DFT results

Crystal & Symmetry & Case & Theory & Remark & Result & observed \\
\hline
KLi6BiO6 & R-3m, no. 166 & - & MACE-MPA-0 (machine-learned potential) & - & energy of formation -1.8 eV/atom & - \\
L12 Ni3Fe & Pm-3m & -4.5% biaxial strain in the (001) plane, other dimensions held & PET-OMat-S (machine-learned potential) & - & energy relative to the unstrained cell 56.20 meV/atom; mean in-plane stress, positive in tension -22.28 GPa & - \\
Fe3PtNi2 & C2/m & +3% biaxial strain in the (001) plane, other dimensions held & PBE & - & calculated band gap 0.0 eV & - \\
SnGe3S4 & Cmmm, no. 65 & - & PBE & - & volume 21 Å³/atom & - \\
La2NiS4 & I4/mmm & -3% uniaxial strain along [001] & r2SCAN & - & net moment 0.2 μB/atom & - \\
Sn3C2Ge & P3m1, no. 156 & - & PET-OMat-S (machine-learned potential) & without LO-TO splitting & top optical phonon 531 cm-1 & - \\
yttrium oxyselenide & I4/mmm, no. 139 & - & PBE & - & calculated smallest direct gap 2.553 eV & - \\
yavapaiite-type BaMoP2O8 & - & -0.8% biaxial strain in the (001) plane & PBE & doubtful: differences from other cells or methods may come from unequal k-meshes, smearings or other settings & largest spin moment on one atom 1.567 μB & unstrained BaMoP2O8 (monoclinic yavapaiite-type, C2/m): ordered moment 1.42 μB (for Mo, 1.5 K, neutron powder diffraction) \\
Ca4HfN4 & P-1, no. 2 & -1% biaxial strain in the (100) plane & PBEsol & doubtful & hole mass (harmonic mean over directions) 2.010 m_e & - \\
CsGaF4 & I-4m2 & - & PBE & - & elastic Debye temperature 130.2 K & - \\
PbBeS2 & P-6m2, no. 187 & - & rVV10 & - & density 4.609 g/cm³; mean distance to the nearest neighbour 2.368 Å; lattice constant a 3.618 Å; lattice constant c 17.82 Å; mean distance from the Be site to its 3 nearest neighbours 2.089 Å & - \\
Cd4S2TeSe & P-4m2, no. 115 & - & PBEsol & - & volume 28 Å³/atom & - \\
Sc2InGaO6 & R3, no. 146 & R3 order with 12% unlike pairs & PW91 & doubtful: it includes the strain energy of another functional's geometry & energy of formation -2.6 eV/atom & - \\
InGa3Te4 & P3m1, no. 156 & -1% biaxial strain in the (0001) plane & PBE+D3(BJ) & doubtful: the gap is so narrow that the bands may be crossed or inverted & calculated smallest direct gap 0.599 eV & - \\
tungsten(VI) oxide & P1, no. 1 & -2.25% biaxial strain in the (001) plane & PBE & - & longest distance from W to its first shell of neighbours 2.059 Å; strain normal to the (001) plane 3.353 % & - \\
Li2TaNbO6 & R3, no. 146 & +4.5% uniaxial strain along [1-100] & HSE06@PBE & - & calculated band gap 5.3 eV & - \\